Computed values

P2OTe2 (P4/nmm) / DFT (LDA) (remark: doubtful) / density of states within about 0.2 eV of the Fermi level: 0.171 states/eV per atom
K6CoGe2O8 (P-1) / DFT (r2SCAN) / magnetic moment: 0.2 μB per atom
GeSiP2 (No. 156), under an applied pressure of 2 GPa / rVV10 / volume: 22 Å³ per atom
Ca2PtZn (No. 38) / DFT (LDA) / density of states within about 0.2 eV of the Fermi level: 0.564 states/eV per atom / mean Fermi velocity: 4.848 10⁵ m/s
zinc tin nitride (No. 156) / DFT (r2SCAN) (remark: doubtful: it includes the strain energy of another functional's geometry) / formation energy: 0.0 eV per atom
InGa3Al2N6 (No. 146), (0001)-plane biaxial strain: +1.5% / DFT-PBEsol / hole mass (harmonic mean over directions): 0.493 m_e / energy relative to the unstrained cell: 6.183 meV/atom / mean in-plane stress, positive in tension: 5.673 GPa
TlAsS2 (No. 166) / DFT (r2SCAN) / volume: 23 Å³ per atom; vs measured: TlAsS2 (P21/c): volume 25.76 Å³/atom (diffraction)
MnFeRuNi5 (Pmm2) / DFT-PBE / magnetic moment: 0.9 μB per atom
ruthenium / DFT-PBE / lattice constant a: 2.719 Å / lattice constant c: 4.283 Å / density: 12.24 g/cm³ / mean distance to the nearest neighbour: 2.656 Å / shortest distance from Ru to another atom: 2.656 Å; vs measured: a = 2.7, c = 4.27 Å (hcp, 293 K), density 12.41 g/cm³ (hexagonal, 293 K)
rock-salt zirconium carbide (No. 225) / revPBE / bulk modulus: 217 GPa; vs measured: bulk modulus 209 GPa (ultrasonic)
NaFeTiF6 (No. 150) / DFT (r2SCAN) / largest spin moment on one atom: 3.720 μB
BiSbTe4 (No. 187) / PBE+D3(BJ) / formation energy: 0.0 eV per atom